Computed values

We ran HSE06 hybrid DFT on rhombohedral Bi2 Ca1 O6 Sn1 in R3, rhombohedral and found that its cell volume per atom is 15.0 Å³/atom. When Pd in Fm-3m is calculated with DFT (PBEsol), the cell volume per atom is 14.5 Å³/atom. Experimentally, it has a volume of 14.75 Å³/atom (diffraction). We ran HSE06 hybrid DFT on eta-AuSn₄ in Ccce, orthorhombic and found that its cell volume per atom is 25.4 Å³/atom. In the lab, AuSn4 (Aea2) shows a volume of 24.84 Å³/atom (diffraction). When tetragonal Ba1 Bi2 Mn2 in I4/mmm, tetragonal (at p = 2 GPa) is calculated with HSE06 hybrid DFT, the cell volume per atom is 29.2 Å³/atom. When rhombohedral Ga1 La4 Mg3 in R-3m, rhombohedral (at p = 1 GPa) is calculated with BEEF-vdW, the cell volume per atom is 29.4 Å³/atom. When monoclinic H2 K1 N1 in P2₁/m, monoclinic is calculated with DFT (PBEsol), the cell volume per atom is 12.7 Å³/atom. As measured, it has a volume of 13.86 Å³/atom (diffraction). We ran DFT-LDA on rock-salt BaTe in Fm-3m and found that its cell volume per atom is 40.7 Å³/atom. In the lab, it shows a volume of 42.62 Å³/atom (diffraction). When LaAu4In2 in I4/mmm is calculated with vdW-DF2, the cell volume per atom is 25.2 Å³/atom. We ran r2SCAN+SOC on rhombohedral ordered Ba₀.₅Sr₀.₅F in R-3m, rhombohedral ((0001) plane strained biaxially by -1.5%) and found that its cell volume per atom is 27.9 Å³/atom. When tetragonal Cu2 P1 S4 in I-42m, tetragonal ((001) plane strained biaxially by -1.2%) is calculated with r2SCAN meta-GGA, the cell volume per atom is 19.3 Å³/atom. When Y2C electride in R-3m is calculated with HSE06 hybrid DFT, the cell volume per atom is 23.1 Å³/atom. When it is measured, the volume is 22.71 Å³/atom (diffraction). We ran r2SCAN meta-GGA on orthorhombic Cd1 N1 Zr2 in Cmcm, orthorhombic and found that its cell volume per atom is 17.0 Å³/atom. We ran DFT (PBEsol) on tetragonal Co1 Si1 Ti1 in P4/nmm, tetragonal and found that its cell volume per atom is 13.0 Å³/atom. When triclinic In4 Pd1 Pt7 in P-1, triclinic is calculated with HSE06 hybrid DFT, the cell volume per atom is 16.6 Å³/atom. When rhombohedral Au1 Pd3 in R-3m, rhombohedral is calculated with r2SCAN meta-GGA, the cell volume per atom is 15.5 Å³/atom. We ran r2SCAN meta-GGA on tetragonal K2 O4 Rb1 Re1 in I-4, tetragonal (at p = 5 GPa) and found that its cell volume per atom is 17.1 Å³/atom.